Computed values

crystal & space group & case & experimental value & method & volume [Å³ per atom] \\
\hline
CsB2NbO6 & R-3m & - & CsB2NbO6 (Pmn21): volume 14.58 Å³/atom (diffraction) & N12 & 14.3 \\
hexagonal HfPtRh & P6$_{3}$/mmc & - & - & r2SCAN meta-GGA & 16.3 \\
zinc-blende Si$_{0.5}$Ge$_{0.5}$ & - & -1.2% (110) biaxial strain & - & r2SCAN meta-GGA & 20.9 \\
rhombohedral As$_{2}$In$_{7}$Sb$_{5}$ & R3m & +0.75% strain applied along the [11$\bar{2}$0] axis & - & DFT (PBEsol) & 32.9 \\